First-principles data

1. SiTeS [Ima2]: rVV10 cell volume per atom 30 A^3/atom
2. magnesium carbodiimide (MgCN2) [R-3m, no. 166]: DFT (PBEsol) cell volume per atom 11 A^3/atom
3. YPd2Al3 [P6/mmm]: MGGAC calculated band-gap energy 0.0 eV
4. Ga2LuAlS6 [R3, no. 146]: r²SCAN+SOC effective mass of electrons 0.26 m_0
5. LaYCu2S4 [P-3m1, no. 164], (11-20) in-plane biaxial strain of +0.75%: optB88-vdW E_strained − E_unstrained 1.133 meV per atom, direction-averaged in-plane stress σip (positive for tension) 0.828 GPa
6. AuInTe2 [P1, no. 1]: DD-r²SCANH calculated band-gap energy 1.6 eV
7. chalcopyrite CuAlS2 [I-42d], +1% uniaxial strain along [001]: DFT (PBEsol) static k value 9; vs measured: unstrained CuAlS2 (I-42d): static permittivity = 7
8. HfMoTi2N4 [Pmmm, no. 47]: PET-MAD-S 1.6 (machine-learned potential) cell volume per atom 10 A^3/atom
9. InBN2 [P-4m2], at 1.5 GPa: hybrid DFT (HSE06) calculated band-gap energy 2.0 eV
10. SrPbAlTaO6 [F-43m, no. 216]: DFT (PBEsol) static k value 69
11. ZnLa2N2 [I4/mmm, no. 139]: DFT (PBEsol) cell volume per atom 18 A^3/atom
12. Ta7WN8 [P-3m1, no. 164]: optB88-vdW density of electronic states g(E) within roughly 0.4 eV on either side of the Fermi level 0.311 states/eV per atom
13. NaCeS2 [R-3m], on the lattice of NaCeSe2: DFT (r2SCAN) magnetization M 0.2 μB per atom
14. AlGaS2F2 [Pm]: HSE06+D3 ρ_calc 2.840 g/cm³, average nearest-neighbor distance 1.897 Å, average Al nearest-neighbor distance 1.651 Å
15. TaNiSi [F-43m, no. 216], (001) in-plane biaxial strain of +2%: HISS (remark: without LO-TO splitting) highest-frequency Γ mode without LO–TO splitting 336 cm^-1
16. CsKCd2P2 [P-3m1, no. 164]: DFT (PBEsol) effective mass of electrons 0.05 m_0
17. SrSnS2 [Pm, no. 6]: hybrid DFT (HSE06) calculated band-gap energy 0.5 eV
18. Nb2Ru [I4/mmm, no. 139]: MS2 density of electronic states g(E) within roughly 0.2 eV on either side of the Fermi level 0.830 states/eV per atom, mean magnitude of the group velocity on the Fermi surface 4.274 10⁵ m/s
19. paramontroseite vanadium(IV) oxide [Pnma, no. 62], (010) in-plane biaxial strain of +2.4%: SevenNet-0 (machine-learned potential) (remark: without LO-TO splitting) highest-frequency Γ mode without LO–TO splitting 634 cm^-1; vs measured: unstrained VO2 (low-temperature phase, P21/c): highest zone-centre phonon = 710 cm⁻¹ (infrared-active, E perpendicular to a_m, infrared spectroscopy)
20. GeHfO4 [Cmmm]: LDA+U calculated band-gap energy 1.5 eV
21. RhTeS2 [C2/m, no. 12], (001) in-plane biaxial strain of +1.6%: HISS lowest q = 0 optical phonon frequency ν_opt (minus sign if imaginary) -36.30 cm^-1
22. KNaCdTe2 [I-4m2, no. 119]: B1WC calculated band-gap energy 1.8 eV
23. RuO4 [I-42m]: vdW-DF3-opt2 cell volume per atom 15 A^3/atom
24. Pb5SnTe6 [C2/m], +2.25% biaxial strain in the (100) plane: hybrid DFT (HSE06) lowest q = 0 optical phonon frequency ν_opt (minus sign if imaginary) -41.95 cm^-1